Computed values

chalcopyrite CdSnAs2; r²SCAN+D3(BJ); volume 27.9 Å³/atom
HfTaNb2Si8 in Imm2; MACE-MPA-0 (machine-learned potential); volume 15.2 Å³/atom
InGa3P3As in Cm, -2% biaxial strain in the (001) plane; PET-OMat-S (machine-learned potential); volume 22.3 Å³/atom
RbAgO in I4/mmm, biaxially strained by -1.5% in the (001) plane; PBEsol; volume 23.3 Å³/atom; vs experiment: unstrained RbAgO (I4/mmm): volume 23.74 Å³/atom (diffraction)